When SiSn [Pm-3m] is calculated with DFT (r2SCAN), the mean atomic volume is 21.1 Å^3/atom.
When Li9Ge4 [P63/mmc] is calculated with DFT (PBE), the cell parameter a is 4.472 Å, the cell length c is 23.81 Å, the density ρ is 2.843 g cm⁻³, the average distance from each atom to its closest neighbor is 2.606 Å, the shortest bond length from Ge to its first coordination sphere is 2.417 Å and the longest Ge–X distance (X = first-shell neighbor) is 3.174 Å. In the lab, Li9Ge4 (Cmcm) shows a density of 2.71 g/cm³ (single crystal, X-ray density, X-ray diffraction).
When SrMgTi2O6 [I4mm] is calculated with DFT (PBE) (remark: without LO-TO splitting), the maximum zone-center phonon frequency (no LO-TO splitting) is 820 1/cm.
We ran HSEsol on Mg2CrSeO8 [Amm2] and found that its calculated band gap E_g is 3.82 eV.
We ran LAK on Ta5NbN6 [P-6] and found that its D(E) averaged from about 0.4 eV below to about 0.4 eV above E_F is 0.087 states/eV per atom.
When MoCu2Al [F-43m] (on the lattice of NiCu2Al) is calculated with RPBE (remark: doubtful), the maximum site-projected spin moment is 0.888 μB.
When SiGe [P3m1] is calculated with PET-MAD-S 1.6 (machine-learned potential), the mean atomic volume is 21.4 Å^3/atom.
We ran DFT (PBE) on RbNiCl3 [P63/mmc] (+2% uniaxial strain along [0001]) and found that its maximum site-projected spin moment is 1.490 μB, its energy relative to the unstrained structure is 1.238 meV/atom and its σ_uniaxial (tensile > 0) is 0.940 GPa. As measured, unstrained RbNiCl3 (P63/mmc) has an ordered moment of 1.3 μB (for Ni, neutron diffraction).
We ran vdW-DF-cx on Ta4VCr2N7 [C2/m] (remark: doubtful: it includes the strain energy of another functional's geometry) and found that its E_form is -1.01 eV atom⁻¹.
When gold [Im-3m] is calculated with revPBE, the D(E) averaged from about 0.2 eV below to about 0.2 eV above E_F is 0.298 states/eV per atom and the ⟨v_F⟩ is 13.58 10⁵ m/s.
When PdNi2Si3 [P4mm] is calculated with TPSS (remark: doubtful: it includes the strain energy of another functional's geometry), the E_form is -0.46 eV atom⁻¹.
We ran PET-OMat-S (machine-learned potential) on zinc-blende manganese mononitride (+2% biaxial strain in the (110) plane) and found that its mean atomic volume is 10.1 Å^3/atom.
When zinc selenide is calculated with GLLB-SC, the hole effective mass (harmonic mean over directions) is 0.273 m0. In the lab, it shows a hole mass of 0.6 m_e (zincblende).
We ran DFT (PBE) on MnWSn [P63/mmc] (remark: doubtful: it includes the strain energy of another functional's geometry) and found that its E_form is 0.70 eV atom⁻¹.
We ran SevenNet-0+D3(BJ) (machine-learned potential) on chromium(II) fluoride [P21/c] (+1.5% uniaxial strain along [100]) (remark: doubtful: it relaxed to a cell whose proportions differ from the given one's by over 8%) and found that its mean atomic volume is 13.0 Å^3/atom. In experiments on unstrained CrF2 (P21/c), the volume is 12.96 Å³/atom (diffraction).
We ran r2SCAN+rVV10 on HfSnP2I2 [Pm] and found that its D(E) averaged from about 0.2 eV below to about 0.2 eV above E_F is 0.258 states/eV per atom.
We ran DFT (PBEsol) on Hf2TiNiSi4 [Pm] (+1.8% shear strain between [100] and [010]) and found that its D(E) averaged from about 0.2 eV below to about 0.2 eV above E_F is 0.533 states/eV per atom, its energy relative to the unstrained structure is 1.249 meV/atom and its shear stress τ is 1.445 GPa.
When Hf2Ti3CN4 [R3m] (+0.75% shear strain between [0001] and [1-100]) is calculated with revTPSS, the D(E) averaged from about 0.2 eV below to about 0.2 eV above E_F is 0.347 states/eV per atom.
We ran r2SCAN+D3(BJ) on WSnS4 [P-6m2] and found that its mean atomic volume is 20.1 Å^3/atom.
When MoSSe [P63mc] (-0.8% uniaxial strain along [1-100]) is calculated with PBE+D3(BJ), the cell parameter a is 3.194 Å, the cell length c is 12.38 Å, the density ρ is 6.253 g cm⁻³, the average distance from each atom to its closest neighbor is 2.438 Å, the shortest bond length from Mo to its first coordination sphere is 2.397 Å and the longest Mo–X distance (X = first-shell neighbor) is 2.525 Å.
We ran PET-OMAD-S (machine-learned potential) on Sn4C3Ge [Amm2] (remark: without LO-TO splitting) and found that its maximum zone-center phonon frequency (no LO-TO splitting) is 554 1/cm.
When an isolated sheet of Sn2Cd2P2IBr (on the lattice of Sn2Ge2P2IBr) is calculated with DFT (PBEsol) (remark: doubtful), the vacuum work function is 4.76 eV.
We ran DFT (r2SCAN) on Tl2CrO2F [P-3m1] and found that its maximum site-projected spin moment is 2.970 μB.
We ran MACE-MPA-0 (machine-learned potential) on BaSrZrSnO6 [P42/m] and found that its E_form is -2.88 eV atom⁻¹.
We ran PBE+D3(BJ) on Li2CuClBr2 [P3m1] and found that its cell parameter a is 3.744 Å, its cell length c is 8.993 Å, its density ρ is 4.148 g cm⁻³ and its average distance from each atom to its closest neighbor is 2.594 Å.
We ran DFT (PBE) on Zn2SSe [P-4m2] (+3% biaxial strain in the (001) plane) and found that its (001) out-of-plane strain is -3.472 %.
We ran DFT (PBEsol) on GeSnO3 [Amm2] and found that its frequency of the lowest Γ-point optical mode (negative values denote imaginary frequencies) is -222.6 1/cm, its average high-frequency dielectric constant is 5.431 and its mean long-wavelength refractive index is 2.330.
We ran DFT (PBE) on AuCuSn2 [P-6m2] (-1.6% biaxial strain in the (0001) plane) and found that its D(E) averaged from about 0.2 eV below to about 0.2 eV above E_F is 0.361 states/eV per atom, its energy relative to the unstrained structure is 4.874 meV/atom and its ⟨σ_∥⟩ (tension positive) is -2.207 GPa.
We ran DFT (PBEsol) on Ti2CuZnSi4 [P-4m2] (+2.4% biaxial strain in the (110) plane) and found that its (110) out-of-plane strain is -0.865 %.
When V3NiSi4 [R3] is calculated with PET-OMat-S (machine-learned potential), the c44 is 80.04 GPa.
We ran PBEsol+D3 on Cd4STe3 [Pmm2] and found that its mean atomic volume is 30.8 Å^3/atom.
We ran DFT (r2SCAN) on HZO [P-4m2] (-1.5% biaxial strain in the (100) plane) (remark: without LO-TO splitting) and found that its maximum zone-center phonon frequency (no LO-TO splitting) is 676 1/cm.